Simulation summary

Within DFT-HSE06, tantalum oxyphosphate (TaO(PO₄)) [Cc] is found to have a calculated minimum direct energy gap of 5.30 eV. Within r2SCAN+rVV10, Rb₆Sr₃P₄S₁₆ [I4̄c2] is found to have a calculated minimum direct energy gap of 2.91 eV. Within DFT-HSE06, SrZnH₄ [I4₁/a] is found to have a calculated minimum direct energy gap of 4.22 eV. yttrium oxybromide (YOBr) [P4/nmm] was studied in DFT-HSE06, where its calculated minimum direct energy gap equals 5.64 eV. Within HSE06+D3, TlCuI2 [I-4m2] is found to have a calculated minimum direct energy gap of 2.88 eV, a D_calc of 7.00 g/cm³ and an E_hull (compound itself excluded from the hull) of 27 meV atom⁻¹. Within DFT-HSE06, BiZnO₂Cl [P2₁/m] is found to have a calculated minimum direct energy gap of 5.09 eV. Al₃BC₃ [P6₃/mmc] was studied in DFT-HSE06, where its calculated minimum direct energy gap equals 3.23 eV. Within DFT-HSE06, spinel CdGa2O4 [Fd-3m] is found to have a calculated minimum direct energy gap of 3.50 eV. Experiment gives it a band gap of 3.5 eV (powder, diffuse reflectance).